Computed values

Compound & Symmetry & Case & Theory & Remark & Result & measured \\
\hline
ordered Sn$_{0.5}$Ge$_{0.5}$Se$_{0.5}$Te$_{0.5}$ & R3m & - & PBEsol0 & - & calculated E$_{g}$ 1.17 eV & - \\
Ir$_{3}$Ge$_{2}$ & P$\bar{3}$m1 & - & RPA@r2SCAN & - & ΔH$_{f}$ -0.15 eV/atom & - \\
Co$_{3}$Ni & P4/mmm & - & HSE12 & - & calculated E$_{g}$ 0.00 eV & - \\
NiO$_{2}$ & - & nanosheet & TASK & - & valence band maximum below the vacuum level 8.62 eV & - \\
ZrRu$_{2}$Ge$_{2}$ & I4/mmm & - & rMS-RPBEl & - & calculated E$_{g}$ 0.00 eV & - \\
MgSnSi$_{2}$O$_{6}$ & - & nanosheet & MS1 & doubtful & EA 0.68 eV & - \\
LuTi$_{2}$Ir$_{2}$ & I4/mmm & - & r²SCAN & - & N(E) within ~0.4 eV of E$_{F}$ 0.803 states/eV per atom & - \\
Cu$_{2}$Al & Pnma & - & r²SCAN & doubtful: it includes the strain energy of another functional's geometry & ΔH$_{f}$ -0.21 eV/atom & Cu2Al (phase not stated): formation enthalpy -0.239 eV/atom (298 K) \\
Cd2TeSSe4 & C2/m & 1 + 1 superlattice & LDA & - & ΔH$_{f}$ -0.17 eV/atom & - \\
ordered GaTe$_{0.25}$Se$_{0.25}$S$_{0.5}$ & P3m1 & 3 + 3 superlattice & optPBE-vdW & doubtful: the gap is so narrow that the bands may be inverted & electron band mass 0.19 m_0 & - \\
beta-MoB2 & R-3m & - & GGA-PBEsol & - & V/N 9.0 A^3/atom & MoB2 (P6/mmm): volume 8.14 Å³/atom (diffraction) \\
NdGa$_{2}$Sb & P4/mmm & - & MS1 & doubtful: it includes the strain energy of another functional's geometry & ΔH$_{f}$ -0.55 eV/atom & - \\
L12 PtCo$_{3}$ & - & - & GGA-PBEsol & - & V/N 11.7 A^3/atom & - \\
TaNiPt & C2/m & 2 + 2 superlattice & SevenNet-l3i5 (machine-learned potential) & - & V/N 14.9 A^3/atom & - \\
AuCu$_{2}$ & Cmcm & - & r²SCAN & - & N(E) within ~0.4 eV of E$_{F}$ 0.273 states/eV per atom & - \\
MgAg$_{2}$SnTe$_{4}$ & P$\bar{4}$2m & - & r²SCAN & - & ΔH$_{f}$ -0.38 eV/atom & - \\
In$_{2}$NbVO$_{8}$ & C2/m & 2 + 2 superlattice & PBEsol+U & - & electron band mass 2.29 m_0 & - \\
ordered Rb$_{0.5}$K$_{0.5}$HSO$_{3}$ & P1 & 1 + 1 superlattice & HSE & - & ΔH$_{f}$ -1.49 eV/atom & - \\
ZrSnO$_{4}$ & P$\bar{4}$2$_{1}$m & 2 + 2 superlattice & HSE & - & electron band mass 0.63 m_0 & - \\
Nb$_{2}$Co$_{3}$Ge & P6$_{3}$/mmc & - & WC & doubtful: it includes the strain energy of another functional's geometry & ΔH$_{f}$ -0.34 eV/atom & - \\
ordered Na$_{0.5}$Li$_{0.5}$TaO$_{3}$ & R3 & 1 + 1 superlattice & SevenNet-l3i5 (machine-learned potential) & - & bulk modulus B$_{0}$ 104 GPa & - \\
PbSe$_{2}$ & Pnnm & - & GW (G0W0@HSE06) & - & median of the optical transition energies 4.294 eV & - \\
SnHgSe$_{2}$ & - & nanosheet, two layers, turned 180°, Se over Sn & r2SCAN+D3(BJ) & - & adhesion energy between the two layers 0.280 J/m^2 & - \\
ordered K$_{0.5}$Na$_{0.5}$CuTe & P$\bar{3}$m1 & - & PBEsol+SOC & - & electron band mass 0.09 m_0 & - \\
CoIr$_{2}$PdSi$_{2}$Ge$_{2}$ & P1 & 2 + 2 superlattice & SevenNet-l3i5 (machine-learned potential) & - & bulk modulus B$_{0}$ 167 GPa & - \\
Li$_{2}$Cd$_{2}$Ag & P4/m & 1 + 1 superlattice & MS-PBEl & - & ΔH$_{f}$ -0.24 eV/atom & - \\
ordered Y$_{2}$CSe$_{0.5}$S$_{0.5}$ & R3m & 1 + 1 superlattice & SCAN & doubtful: it includes the strain energy of another functional's geometry & ΔH$_{f}$ -1.43 eV/atom & - \\
Ca$_{3}$MgN & Pm$\bar{3}$m & - & r²SCAN & - & ΔH$_{f}$ -0.50 eV/atom & - \\
VZnAlGa & I-4m2 & 1 + 1 superlattice & PET-OMAD-S (machine-learned potential) & - & G$_{VRH}$ 79.26 GPa; VRH-averaged elastic modulus E 196.7 GPa; C$_{11}$ 209.7 GPa; C$_{12}$ 110.3 GPa; C$_{13}$ 71.27 GPa; C$_{33}$ 215.4 GPa & - \\
InCrFBr$_{2}$ & P4/mmm & - & GGA-PBEsol & - & C$_{13}$ 24.79 GPa; C$_{33}$ 137.9 GPa; C$_{44}$ 16.94 GPa; maximum atom-resolved spin moment 3.422 Bohr magnetons; isotropic Poisson ratio (VRH) 0.303; polycrystalline P-wave velocity 3.863 km s⁻¹ & - \\
ErIrSi$_{3}$ & I4mm & - & PBEsol+SOC & - & calculated E$_{g}$ 0.00 eV & - \\
ordered Mo$_{0.5}$W$_{0.5}$Al$_{5}$ & P321 & 2 + 2 superlattice & GGA-PBEsol & - & N(E) within ~0.4 eV of E$_{F}$ 0.191 states/eV per atom; G$_{VRH}$ 102.4 GPa; VRH-averaged elastic modulus E 243.4 GPa; isotropic Poisson ratio (VRH) 0.189; polycrystalline P-wave velocity 7.288 km s⁻¹; isotropic aggregate V$_{S}$ 4.515 km s⁻¹ & - \\